Simulation summary

SrZrAg$_2$ (space group P4/mmm, no. 123)
functional: PET-OMat-S (machine-learned potential)
volume: 25 Å³/atom

ScBr$_2$Cl (space group P1, no. 1)
functional: HSE06+D3
volume: 30 Å³/atom

Al3GaAsSb3 (space group Pmm2)
functional: optB88-vdW
volume: 28 Å³/atom

RbKPdC$_2$ (space group P3m1, no. 156)
functional: sX-LDA
volume: 24 Å³/atom

ordered In$_{0.6}$Al$_{0.4}$Sb$_{0.4}$As$_{0.6}$ (space group R3m, no. 160), under uniaxial strain of -2% in the [1$\bar{1}$00] direction
functional: r²SCAN0+SOC
volume: 28 Å³/atom

Mg2ZnCdIn2 (space group P-4m2)
functional: rMS-RPBEl
volume: 24 Å³/atom

Cs4PdPtH4 (space group Cmmm)
functional: GGA-PBEsol
volume: 25 Å³/atom

KNaHgTe$_2$ (space group I$\bar{4}$m2, no. 119)
functional: LDA
volume: 30 Å³/atom

cubic titanium carbide, under uniaxial strain of +0.5% in the [110] direction
functional: TPSS
volume: 10 Å³/atom
experiment: unstrained TiC (Fm-3m): volume = 10.13 Å³/atom (diffraction)

Mg$_2$HfTaN$_4$ (space group P2/m, no. 10)
functional: SevenNet-0 (machine-learned potential)
volume: 11 Å³/atom

ordered Ga$_{0.5}$Al$_{0.5}$P$_{0.5}$Sb$_{0.5}$ (space group P$\bar{4}$m2, no. 115), at a pressure of 3 GPa
functional: r²SCAN
volume: 24 Å³/atom

ordered In$_{0.25}$Ga$_{0.75}$P$_{0.25}$Sb$_{0.5}$As$_{0.25}$ (space group Pmm2, no. 25)
functional: LDA
volume: 25 Å³/atom

kesterite copper cadmium germanium sulfide
functional: PET-OMat-S (machine-learned potential)
volume: 20 Å³/atom
experiment: Cu2CdGeS4 (Pmn21): volume = 19.85 Å³/atom (diffraction)

ScInS$_2$ (space group P6$_3$/mmc, no. 194), -3% biaxial strain parallel to (0001)
functional: PBEsol+D3(BJ)-ATM
volume: 20 Å³/atom

TaTi2Mo9 (space group Immm)
functional: GGA-PBEsol
volume: 15 Å³/atom

RbCrTeS (space group Cm, no. 8)
functional: r²SCAN
volume: 27 Å³/atom